Calculated properties

PBE+D3(BJ) predicts that a sheet of 1T-TiTe2 (space group P-3m1) (4 layers) has a theoretical band gap of 0.00 eV. When bulk TiTe2 (P-3m1) is measured, the band gap is 0 eV (metallic, no gap). DFT (PBE) gives the (11-20) surface of SnSi3 (space group P3m1) (8.1 Å film, hydrogen-capped) a distance between the film's outermost nuclei other than H of 6.369 Å and a shortest distance between two atoms other than H of 2.371 Å. DFT (PBE) gives SrLa (space group P-6m2, #187) a volume of 43.5 Å³/atom. PET-OMat-S+D3(BJ) (machine-learned potential) gives ordered Mg0.5Zn0.5Br2 (space group P-1, #2) a volume of 25.9 Å³/atom. r2SCAN meta-GGA gives the (11-20) surface of ordered PbTe0.5S0.5 (space group R-3m, #166) (d_slab = 10.9 Å) a theoretical smallest direct gap of 0.577 eV. r2SCAN+D3(BJ) predicts that selenium-site phosphorus (P_Se) (next to 1 Pt and 2 Ti) in TiPtSe2Te2 (space group Pm, #6) (1/8 substitution) has a lattice constant a of 6.227 Å, a lattice constant b of 3.738 Å, a lattice constant c of 6.019 Å, a mean distance from the doped site to its 3 nearest neighbours of 2.437 Å and a change in volume per atom of -3.835 %. MACE-MPA-0 (machine-learned potential) predicts that neutral antisite platinum on the lithium sublattice (Pt_Li) in ordered Na0.5Li0.5Pt2 (space group F-43m, #216) (24-atom supercell, referenced to the pure elements) has a formation energy of 2.37 eV. DFT-LDA gives the (010) surface of ordered Mg0.5Zn0.5O (space group Pmc21, #26) (d_slab = 16.8 Å) (remark: doubtful: it includes the strain energy of another functional's geometry) a surface energy of 1.55 J/m2.